Simulation summary

## M-O$_{4}$TaY
r²SCAN results
calculated widest band gap in the vicinity of the Fermi level: 4.527 eV
calculated gap between the highest occupied and lowest unoccupied levels: 4.527 eV
expt.: optical gap = 5.0 eV (single crystal, absorption edge from Tauc plots of polarized transmittance)

## ZnSnO3 in C2/m
MACE-MPA-0 (machine-learned potential) results
atomic volume: 14.1 A^3/atom

## O$_{7}$Si$_{2}$Y$_{2}$, slab model of the (110) surface, about 11 Å thick
PBE results
calculated bandgap energy: 4.21 eV

## L10 MnNi
PBE results
atomic volume: 12.4 A^3/atom
expt.: volume = 11.89 Å³/atom (diffraction)

## D022 Al$_{3}$Ta(100) surface in I4/mmm, 7.7 Å film
PBEsol results
work function Φ: 4.43 eV
expt.: Al3Ta (phase not stated): work function = 3 eV (1500 K, approximate)

## indium aluminum gallium phosphide (In$_{2}$AlGaP$_{4}$) in Cm
PET-MAD-S 1.6 (machine-learned potential) results
G$_{VRH}$: 38.68 GPa
polycrystalline Young's modulus (Hill): 98.27 GPa
InGaP$_{2}$–InAlP$_{2}$ mixing energy (Cm endmembers as reference): 0.258 meV per atom
Poisson's ratio ν$_{H}$ in the Hill approximation: 0.270
H$_{V}$ (empirical estimate): 5.841 GPa
polycrystalline longitudinal sound velocity: 5.485 km s⁻¹

## niobium tungsten selenide (NbWSe$_{4}$) in P$\bar{6}$m2, $\mathrm{Sb_{W}}$, 1 in 4
r2SCAN+rVV10 results
lattice constant a: 3.475 Å
c: 12.84 Å
doped-site bond distance d$_{avg}$, averaged over the 6 nearest neighbours: 2.702 Å
ΔV/V (per-atom volumes): 4.461 %

## potassium phosphide (K$_{3}$P) in P6$_{3}$/mmc
r²SCAN results
remark: doubtful: it includes the strain energy of another functional's geometry
ΔH$_{f}$: -0.34 eV per atom

## fluorite-type CoSi$_{2}$(111) surface in Fm$\bar{3}$m, 18.6 Å film
PBE results
work function Φ: 5.10 eV
expt.: CoSi2 (Fm-3m): work function = 4.4 eV

## scandium aluminum nitride (Sc$_{5}$AlN$_{6}$) in C2/m
PET-OMAD-S (machine-learned potential) results
min. optical phonon freq. at Γ (imag. as negative): 165.6 cm⁻¹

## O3-CrKS$_{2}$(11$\bar{2}$0) surface, 7.2 Å film
PBEsol results
surface energy σ: 0.64 J m-2

## 4H-S$_{2}$Sn in P6$_{3}$mc, two-dimensional (2D) nanosheet, 2 layers
PBE+D3(BJ) results
cleaving energy: 0.33 J m-2

## indium aluminum arsenide (InAl$_{2}$As$_{3}$) in P3m1, $\mathrm{Mg_{Al}}$ (site 1 of 2), under -1% of biaxial strain in the (0001) plane ({111} on the underlying cubic axes), 1 in 8
AM05 results
calculated widest band gap in the vicinity of the Fermi level: 1.001 eV
calculated gap between the highest occupied and lowest unoccupied levels: 0.000 eV

## Ta3GeSi5 in C2, (001) surface, 13.3 Å film
r²SCAN results
electronic DOS in a window of about ±0.2 eV centered on the Fermi energy: 0.593 states/eV per atom

## gallium telluride (GaTe) in R3m, two-dimensional (2D) nanosheet, 3 layers
LDA results
remark: doubtful
ionization potential (IP): 4.94 eV
expt.: GaTe (C2/m): ionisation energy = 4.95 eV

## GeN$_{4}$Si$_{2}$(010) surface in P2$_{1}$/m, 7.4 Å film
r²SCAN results
calculated direct gap E$_{g}$,dir: 1.302 eV